| Formula | Space group | Functional | Remark | Net magnetic moment [μB per atom] | experiment |
|---|---|---|---|---|---|
| CdCl2-type nickel(II) iodide | R-3m | RPBE | in its own antiferromagnetic order | 0.0 | - |
| SrFe12O19 (strontium ferrite) | P63/mmc | HSE06+D3 | D3 may have made this false | 0.6 | saturation moment per atom = 0.631 μB (M-type hexagonal ferrite, low temperature) |
| UO (uranium monoxide) | Fm-3m | RPBE | in its own antiferromagnetic order | 0.0 | - |
| tetragonal dimanganese boride | - | vdW-DF3-opt2 | in its own antiferromagnetic order | 0.0 | - |
| zircon-type ytterbium orthovanadate | - | r²SCAN+D4 | - | 0.2 | - |
| CdCl2-type CoCl2 | R-3m | RPBE | it relaxed far from the starting structure | 1.0 | - |
| CeRh3 | Pm-3m | r²SCANh | - | 0.0 | - |
| C15 ZrMo2 | Fd-3m | r²SCANh | - | 0.0 | - |
| GaMnFe2 | Fm-3m | GGA-PBE | in its own antiferromagnetic order | 0.0 | - |
| AgTlSe2 | P-31m | PBE+D3 | - | 0.0 | - |
| HoFeO3 (holmium orthoferrite) | Pnma | revPBE+D3 | in its own antiferromagnetic order; 4f moments left out | 0.0 | saturation moment per atom = 0.0082 μB (orthoferrite, in a saturating field, weak ferromagnetic moment of canted antiferromagnet) |
| Rh2VSn | I4/mmm | OFR2 | in its own antiferromagnetic order | 0.0 | - |
| SrFe2As2 (Sr-122) | I4/mmm | PBE+D3 | in its own antiferromagnetic order | 0.0 | - |
| In2EuAs2 | P63/mmc | B3LYP | - | 1.4 | saturation moment per atom = 1.38 μB (single crystal, in a saturating field, 2 K, magnetization isotherm) |
| spinel Mn ferrite | - | r²SCANh | - | 0.7 | saturation moment per atom = 0.714 μB (extrapolated to 0 K) |
| γ′-tetrairon nitride | - | r²SCAN0 | - | 2.3 | saturation moment per atom = 1.74 μB (γ' perovskite-type, powder, 80 K, saturation magnetization) |